DFT results

MnP-type NiSi | r²SCAN | atomic volume: 11.9 Å³ per atom [experiment: volume = 12.10 Å³/atom (diffraction)]
SnSe₂ in I4̄2d, tetragonal, (110) face, film 10.2 angstroms in thickness | PBE+D3 | electron affinity χ: 4.75 eV [experiment: SnSe2 (P-3m1): electron affinity = 5.18 eV (n-type)]
LiFeF4 in Cmmm | GGA-PBE (remark: not the ground state) | net magnetic moment μ: 0.83 Bohr magnetons per atom
wurtzite InN in P63mc | GFN1-xTB (tight binding) | atomic volume: 17.4 Å³ per atom [experiment: volume = 15.39 Å³/atom (diffraction)]
CoNiGeSi in Pmc21 | GGA-PBEsol | unit-cell parameter a: 3.246 Å | b-axis lattice constant: 5.779 Å | lattice constant c: 5.226 Å | mass density: 7.395 g cm⁻³ | average nearest-neighbor distance ⟨dNN⟩: 2.280 Å | minimum distance between any two atoms: 2.247 Å
InGaAl₃B₃N₈ in Pm, monoclinic | GGA-PBEsol | static k value: 14.4
α-Sn in Fd3̄m, cubic, (111) face, H-terminated 11.5 Å slab | PET-MAD-S 1.6 (machine-learned potential) | surface formation energy with respect to the bulk and H₂ molecules: 0.489 J/m2
InGaAlAs₃ in P6₃mc, hexagonal | r2SCAN+SOC (remark: doubtful: it includes the strain energy of another functional's geometry) | E_form: -0.46 eV/atom